{"compound": "AlGaO₃", "space_group": "No. 148", "system": "substitutional lead on the aluminum site (Pb(Al)), site fraction 1/8", "measured": "AlGaO3 (alloy, R-3c): band gap 6.45 eV (film, XPS energy-loss onset)", "method": "revTPSS", "calculated largest Eg near the Fermi energy [eV]": 1.676, "calculated occupied-unoccupied gap [eV]": 0.000}
{"compound": "cubic Na₃SbSe₄", "system": "neutral antimony-on-sodium antisite (Sb(Na)), 32-atom supercell", "method": "DFT (PBEsol)", "average nearest-neighbor outward relaxation at the defect site [angstrom]": 0.029, "largest displacement magnitude among host-lattice atoms [angstrom]": 0.737}
{"compound": "In₃YN₄", "space_group": "No. 221", "system": "substitutional silicon on the nitrogen site (Si(N)) (next to 6 In), site fraction 1/16", "method": "DFT (r2SCAN)", "a-axis lattice constant [angstrom]": 4.802, "average bond length at the dopant site (6 nearest neighbors) [angstrom]": 2.566, "relative change in mean atomic volume [%]": 4.497}
{"compound": "Ga2PSb", "space_group": "R3m", "method": "DFT (PBE)", "cell volume per atom [A^3/atom]": 25}
{"compound": "WO3", "space_group": "Pm-3m", "system": "neutral Ar interstitial, 32-atom cell, O-rich", "method": "DFT (PBEsol)", "E_form [eV]": 1.8}
{"compound": "rhombohedral Sb2Te3", "space_group": "R-3m", "system": "sheet, 2 layers", "method": "DFT (r2SCAN)", "electron affinity χ [eV]": 4.2}
{"compound": "W2MoS6", "space_group": "P1", "system": "Nb substituting for Mo, 1 in 4", "method": "r2SCAN+rVV10", "remark": "doubtful: it includes the strain energy of another functional's geometry", "energy of substitution [eV]": -0.7}
{"compound": "CsInI2", "space_group": "P-3m1", "system": "(10-10) surface, 13.4 Å film", "method": "HSE06@PBE", "calculated minimum direct band gap [eV]": 3.247}
{"compound": "SnO₂", "space_group": "No. 122", "measured": "SnO2 (tetragonal, P42/mnm): formation enthalpy -577.63 kJ/mol (298 K)", "method": "DFT (r2SCAN)", "remark": "doubtful: it includes the strain energy of another functional's geometry", "formation energy per atom [eV atom⁻¹]": -1.5}
{"compound": "MoWSi₄", "space_group": "No. 2", "method": "DFT (PBE)", "cell volume per atom [A^3/atom]": 14}
{"compound": "SiGe₅N₈", "space_group": "No. 6", "system": "neutral nitrogen-site vacancy (V(N)) (site 4 of 8), 28-atom supercell", "method": "DFT (PBE)", "average nearest-neighbor outward relaxation at the defect site [angstrom]": -0.098, "largest displacement magnitude among host-lattice atoms [angstrom]": 0.118}
{"compound": "rock-salt AgCl", "space_group": "Fm-3m", "system": "Zn substituting for Ag, 1 in 16", "method": "MACE-MPA-0 (machine-learned potential)", "energy of substitution [eV]": -0.8}
{"compound": "PdPtSi (010)", "space_group": "No. 12", "system": "t_film = 7.9 Å", "method": "DFT (PBEsol)", "nearest-neighbor distance averaged over all atoms [angstrom]": 2.418, "slab thickness between the outermost nuclei [angstrom]": 5.952, "minimum nearest-neighbour distance [angstrom]": 2.390}
{"compound": "Ga₅In₂P₅As₂", "space_group": "No. 160", "method": "PET-OMat-S (machine-learned potential)", "G_VRH [GPa]": 37.65, "Young's modulus (Voigt–Reuss–Hill average) [GPa]": 94.50, "c11 [GPa]": 119.8, "c12 [GPa]": 37.79, "c13 [GPa]": 32.40, "c33 [GPa]": 133.8}
{"compound": "Cu2Sb-type Mn₂As (001)", "system": "t_film = 6.3 Å", "method": "DFT (PBE)", "remark": "doubtful", "magnetic moment [Bohr magnetons per atom]": 1.8}
{"compound": "CoLaO₃", "space_group": "No. 167", "system": "substitutional iron on the cobalt site (Fe(Co)), site fraction 1/8", "method": "HSEsol", "total spin magnetic moment of the cell [μ_B]": 5, "largest local magnetic moment (spin contribution) [μ_B]": 3.888}
{"compound": "NbTiSi₄ (010)", "space_group": "No. 38", "system": "t_film = 7.1 Å", "method": "DFT (PBE)", "E_surf [J m-2]": 1.8}
{"compound": "Ag₆MgCl₈", "space_group": "No. 225", "system": "neutral chlorine-site vacancy (V(Cl)) (6-fold site), 30 atoms per supercell, pure elements as reference", "method": "DFT-LDA", "remark": "doubtful: it includes the strain energy of another functional's geometry", "E_form [eV]": 1.8}
{"compound": "Ga₂LiNaTe₄ (100)", "space_group": "No. 82", "system": "t_film = 10.1 Å", "method": "DFT (r2SCAN)", "remark": "doubtful: it includes the strain energy of another functional's geometry", "E_surf [J m-2]": 0.4}
{"compound": "MgSnN2", "space_group": "R3m", "system": "neutral N vacancy (next to 1 Mg and 3 Sn), 28-atom cell, from the pure elements", "method": "MS2", "E_form [eV]": 1.8}
{"compound": "InPtLaSi₂", "space_group": "No. 25", "method": "revPBE", "DOS near EF (about ±0.4 eV) [states/eV per atom]": 0.344}
{"compound": "TaSiC₂", "space_group": "No. 156", "system": "neutral silicon-on-carbon antisite (Si(C)) (site 5 of 6), 36-atom supercell", "method": "DFT (PBEsol)", "average nearest-neighbor outward relaxation at the defect site [angstrom]": 0.354, "largest displacement magnitude among host-lattice atoms [angstrom]": 0.662}
{"compound": "TiO₂", "space_group": "No. 152", "measured": "TiO2 (P42/mnm): volume 10.38 Å³/atom (diffraction)", "method": "r2SCAN+rVV10", "cell volume per atom [A^3/atom]": 17}
{"compound": "ZnP2", "system": "(001) film, about 14 Å thick", "method": "revTPSS", "electron affinity χ [eV]": 3.5}
{"compound": "HgZnSeS", "space_group": "R3m", "method": "DFT (PBE)", "a-axis lattice constant [angstrom]": 4.117, "unit cell dimension c [angstrom]": 20.57, "density [g cm⁻³]": 6.221, "nearest-neighbor distance averaged over all atoms [angstrom]": 2.487, "mean bond length at the S site for 4-fold coordination [angstrom]": 2.487}
{"compound": "Zr2Ta5C7", "space_group": "C2/m", "system": "B substituting for C (site 3 of 4), 1 in 21", "method": "DFT (PBE)", "DOS near EF (about ±0.4 eV) [states/eV per atom]": 0.290}
{"compound": "W3MoB8", "space_group": "P3m1", "system": "neutral W vacancy (site 2 of 3), 48-atom cell", "method": "DFT (PBE)", "DOS near EF (about ±0.4 eV) [states/eV per atom]": 0.279}
{"compound": "Tl₂O", "system": "atomically thin sheet", "method": "DFT (PBEsol)", "electron affinity χ [eV]": 4.1}
{"compound": "wurtzite InSb", "space_group": "P63mc", "measured": "InSb (F-43m): volume 34.12 Å³/atom (diffraction)", "method": "DFT (PBE)", "cell volume per atom [A^3/atom]": 37}
{"compound": "Ge₄Te₃Se", "system": "atomically thin sheet", "method": "DFT (PBE)", "ionization potential (IP) [eV]": 4.3}
{"compound": "BiSbSeTe₂", "space_group": "No. 160", "method": "PBE+D3(BJ)", "G_VRH [GPa]": 24.61, "Young's modulus (Voigt–Reuss–Hill average) [GPa]": 61.03, "c11 [GPa]": 82.96, "c12 [GPa]": 20.04, "c13 [GPa]": 26.48}
{"compound": "D03 CoFe₃ (110)", "space_group": "No. 225", "system": "t_film = 6.0 Å", "method": "PET-OMat-S (machine-learned potential)", "E_surf [J m-2]": 2.5}